trigonal Ag$_{2}$Sc$_{2}$ZrS$_{6}$ (space group No. 162)
functional: r2SCAN
remark: without LO-TO splitting
highest zone-center phonon frequency: 333 cm⁻¹

cubic La$_{7}$YAl$_{8}$O$_{24}$ (space group No. 221)
functional: r2SCAN
remark: has imaginary modes; without LO-TO splitting
highest zone-center phonon frequency: 801 cm⁻¹

trigonal HfZr$_{2}$Se$_{6}$ (space group No. 164)
functional: r2SCAN+rVV10
remark: without LO-TO splitting
highest zone-center phonon frequency: 267 cm⁻¹

trigonal Pd$_{2}$Ga$_{2}$Al (space group No. 164)
functional: r2SCAN
remark: without LO-TO splitting
highest zone-center phonon frequency: 303 cm⁻¹

low-temperature NaTiSi$_{2}$O$_{6}$ pyroxene
functional: r2SCAN+U
remark: without LO-TO splitting
highest zone-center phonon frequency: 1042 cm⁻¹
expt.: NaTiSi2O6 (C2/c): highest zone-centre phonon 1040 cm⁻¹ (polycrystal, 300 K, infrared reflectivity)

trigonal Sr$_{3}$MnTa$_{2}$O$_{9}$ (space group No. 164)
functional: r2SCAN+U
remark: has imaginary modes; without LO-TO splitting
highest zone-center phonon frequency: 872 cm⁻¹

monoclinic Sr$_{2}$PtInO$_{6}$ (space group No. 14)
functional: r2SCAN
remark: without LO-TO splitting
highest zone-center phonon frequency: 705 cm⁻¹

monoclinic SrV$_{6}$O$_{11}$ (space group No. 9)
functional: r2SCAN+U
remark: without LO-TO splitting
highest zone-center phonon frequency: 738 cm⁻¹

cubic CsGeBr3 (space group Pm-3m)
functional: r2SCAN+rVV10
remark: has imaginary modes; without LO-TO splitting
highest zone-center phonon frequency: 81 cm⁻¹
expt.: CsGeBr3 (R3m): highest zone-centre phonon 160 cm⁻¹ (powder, unpolarised Raman)

cubic La$_{4}$RuCd (space group No. 216)
functional: r2SCAN
remark: has imaginary modes; without LO-TO splitting
highest zone-center phonon frequency: 132 cm⁻¹

WSiO5 (space group C2/c)
functional: r2SCAN
remark: has imaginary modes; without LO-TO splitting
highest zone-center phonon frequency: 1108 cm⁻¹

trigonal hafnium molybdate (space group No. 163)
functional: r2SCAN+rVV10
remark: has imaginary modes; without LO-TO splitting
highest zone-center phonon frequency: 1031 cm⁻¹